Ga2AlAs3 (gallium aluminum arsenide) (No. 156), +2% [11-20] uniaxial strain by MACE-MPA-0 (machine-learned potential) (remark: without LO-TO splitting) -> ω_max(Γ) 331 cm^-1
CaPb2Sb2 (calcium lead antimonide) (No. 164) by DFT-PBEsol (remark: without LO-TO splitting) -> ω_max(Γ) 119 cm^-1
CuNiTe2 (R-3m) by PET-OMat-S (machine-learned potential) (remark: without LO-TO splitting) -> ω_max(Γ) 181 cm^-1
ScTaO4 (scandium tantalum oxide) (No. 88) by MACE-MPA-0 (machine-learned potential) (remark: without LO-TO splitting) -> ω_max(Γ) 780 cm^-1
MgSnN2 (magnesium tin nitride) (No. 156) by DFT-PBE (remark: without LO-TO splitting) -> ω_max(Γ) 642 cm^-1
ZrRuN2 (zirconium ruthenium nitride) (No. 166) by DFT (r2SCAN) (remark: without LO-TO splitting) -> ω_max(Γ) 591 cm^-1
GaBAs2 (No. 160), fixed GaBP2 cell by SevenNet-0 (machine-learned potential) (remark: without LO-TO splitting) -> ω_max(Γ) 628 cm^-1
Ca3GeS (No. 62) by DFT-PBEsol (remark: without LO-TO splitting) -> ω_max(Γ) 299 cm^-1
CaHfO2F2 (No. 160) by SevenNet-0 (machine-learned potential) (remark: without LO-TO splitting) -> ω_max(Γ) 652 cm^-1
KMgBi intermetallic (No. 129), under +2.25% shear between [100] and [001] by DFT-PBE (remark: without LO-TO splitting) -> ω_max(Γ) 242 cm^-1
CdZnTe2 (cadmium zinc telluride) (No. 156), -2.4% (0001) biaxial strain by PET-OMat-S (machine-learned potential) (remark: without LO-TO splitting) -> ω_max(Γ) 168 cm^-1
TiTaO4 (titanium tantalum oxide) (No. 119) by CHGNet 0.3.0 (machine-learned potential) (remark: without LO-TO splitting) -> ω_max(Γ) 435 cm^-1
YSi2TaO8 (No. 119), under +4.5% shear between [001] and [110] by DFT-PBEsol (remark: without LO-TO splitting) -> ω_max(Γ) 1050 cm^-1
Al2NP (No. 156), -2% (11-20) biaxial strain by DFT-PBE (remark: without LO-TO splitting) -> ω_max(Γ) 658 cm^-1
YInN2 (P4/mmm) by DFT-PBEsol (remark: without LO-TO splitting) -> ω_max(Γ) 462 cm^-1
CuSn3O4 (copper tin oxide) (No. 123) by MACE-MPA-0 (machine-learned potential) (remark: without LO-TO splitting) -> ω_max(Γ) 494 cm^-1
SrVP2 (strontium vanadium phosphide) (No. 64) by PET-OMat-S (machine-learned potential) (remark: without LO-TO splitting) -> ω_max(Γ) 430 cm^-1
wurtzite GaN (P63mc), +3% biaxial strain in the (11-20) plane by PBE+D3 (remark: without LO-TO splitting) -> ω_max(Γ) 619 cm^-1 [observed: unstrained GaN (P63mc): highest zone-centre phonon = 692 cm⁻¹ (300 K, inelastic x-ray scattering)]
YRh3C (yttrium rhodium carbide) (No. 221), +1.5% [111] uniaxial strain by DFT-PBE (remark: without LO-TO splitting) -> ω_max(Γ) 326 cm^-1
InCu3O2 (indium copper oxide) (No. 166), +3.6% (0001) biaxial strain by DFT-PBEsol (remark: without LO-TO splitting) -> ω_max(Γ) 636 cm^-1
2H-SiGe by MACE-MPA-0 (machine-learned potential) (remark: without LO-TO splitting) -> ω_max(Γ) 320 cm^-1 [observed: Si0.5Ge0.5 (diamond-type random alloy, Fd-3m): highest zone-centre phonon = 490 cm⁻¹ (film, 300 K, Raman scattering)]
PtOS (No. 129), fixed ZrOS cell by DFT-PBEsol (remark: without LO-TO splitting) -> ω_max(Γ) 388 cm^-1
MoSSe (P-6m2) by PBE+D3(BJ) (remark: without LO-TO splitting) -> ω_max(Γ) 456 cm^-1 [observed: MoSSe (P3m1): highest zone-centre phonon = 442 cm⁻¹ (film, 1 layer, 10 K, Raman)]
NiWO4 (P2/c) by SevenNet-l3i5 (machine-learned potential) (remark: not the ground state; without LO-TO splitting) -> ω_max(Γ) 846 cm^-1 [observed: highest zone-centre phonon = 892 cm⁻¹ (monoclinic wolframite, single crystal, 300 K, polarized Raman scattering)]